Simulation summary

formula & space group & system & method & remark & result & experiment \\
\hline
SrZnB2O5 & P-1, no. 2 & - & r2SCAN & - & computed energy band gap 4.3 eV & - \\
Co2TiSn & P4/mmm & - & r2SCAN & - & E_form -0.2 eV/atom & Co2TiSn (Fm-3m): formation enthalpy = -154 kJ/mol (powder, 298 K, high-temperature direct synthesis calorimetry) \\
lithium copper manganese oxide Li4Cu3Mn5O16 & C2/m, no. 12 & - & r2SCAN & the magnetic order is undecided & maximum on-site magnetic moment 2.53 μB; saturation magnetization 0.43 T; absolute value of the spin polarization at E_F 100 %; energy change from FM to the most stable non-FM ordering -50.7 meV per magnetic atom & - \\
Cu8Hg3WSi4Te8Se8 & C2, no. 5 & - & r2SCAN+rVV10 & - & calculated density 6.45 g/cc; decomposition energy ΔE_d (compound minus competing phases) 148 meV per atom; cohesive energy 3.39 eV/atom; N(E_F) 0.10 per eV per atom & - \\
intermetallic TbCu2Al3 & P6/mmm, no. 191 & - & r2SCAN & 4f moments left out & magnetic moment 0.0 μB/atom & - \\
HgGa4P4Se & R3m, no. 160 & - & r2SCAN & - & V/N 22 A^3/atom & - \\
yttrium bismuth oxide Y3BiO6 & R-3, no. 148 & interstitial nickel atom (Ni_i) & r2SCAN, against HSE06's band edges & - & donor ionization energy 2.22 eV; acceptor level above the VBM 2.27 eV; deepest defect level measured from the nearest band edge 1.62 eV & - \\
ordered LiI0.2Cl0.8 & R-3m, no. 166 & - & HSE06 & - & computed lowest direct bandgap 4.23 eV & - \\
CsTaB2O6 & Pmn2_1, no. 31 & - & HSE06+D3 & - & magnetic moment 0.0 μB/atom & - \\
TbMn4Al8 & I4/mmm & - & r2SCAN & 4f moments left out & maximum on-site magnetic moment 2.75 μB; saturation magnetization 0.00 T; absolute value of the spin polarization at E_F 0.00 %; energy change from FM to the most stable non-FM ordering -21 meV per magnetic atom & - \\
scandium tin oxide Sc2SnO & Pnma, no. 62 & - & r2SCAN & - & magnetic moment 0.1 μB/atom & - \\
Gd2Os & I4/mmm & - & r2SCAN+rVV10 & - & area-normalized exfoliation energy 98.1 meV/Å^2; exfoliation energy without dispersion correction 81.09 meV/Å^2 & - \\
Cu23MnO24 & P-1 & - & r2SCAN+U & - & V/N 11 A^3/atom & - \\
Ta4Os & I4/m & - & r2SCAN & - & calculated density 17.78 g/cc; decomposition energy ΔE_d (compound minus competing phases) 21 meV per atom; cohesive energy 8.27 eV/atom; N(E_F) 0.54 per eV per atom & - \\
tin telluride Sn2Te5 & C2/m, no. 12 & - & r2SCAN & - & V/N 37 A^3/atom & - \\
holmium tin selenide Ho4SnSe3 & I4/mmm, no. 139 & - & r2SCAN+rVV10 & 4f moments left out & magnetic moment 0.0 μB/atom & - \\